| crystal | space group | system | functional | theoretical bandgap energy [eV] | measured |
|---|---|---|---|---|---|
| tetragonal SnSi$_{3}$ | P$\bar{4}$m2 | +3% uniaxial strain along [100] | evGW0@r2SCAN | 0.69 | - |
| stranskiite (Zn$_{2}$CuAs$_{2}$O$_{8}$) | - | - | r2SCAN+rVV10 | 1.58 | - |
| cubic Zr$_{3}$N$_{4}$ | - | -0.5% biaxial strain in the (110) plane | GGA-PBEsol | 0.75 | unstrained Zr3N4 (cubic (c-Zr3N4), I-43d): band gap 1.6 eV |
| orthorhombic AlB$_{2}$PAs$_{2}$ | Imm2 | - | HSEsol | 1.27 | - |
| RbMg4P2Bi | P4/mmm | - | HSE06 | 1.20 | - |
| orthorhombic LaSO | Cmce | - | HSE06 | 2.50 | band gap 2.56 eV (powder, diffuse reflectance) |
| monoclinic SiS$_{2}$ | P2$_{1}$/c | - | LDA | 2.61 | - |
| monoclinic Cu$_{2}$TaTi | P2/m | - | GGA-PBEsol | 0.00 | - |
| tetragonal CuAgHf$_{2}$ | P4mm | - | TM | 0.00 | - |
| Hf4PtS6Se4 | P3m1 | - | HSE06+D3(BJ) | 1.02 | - |
| tetragonal Sn$_{2}$Au$_{2}$Ba | I4/mmm | on the lattice of BaAu2Ga2 | HSE12s | 0.00 | - |
| rhombohedral Ga$_{7}$NSb$_{6}$ | R3m | - | HSE06 | 0.00 | - |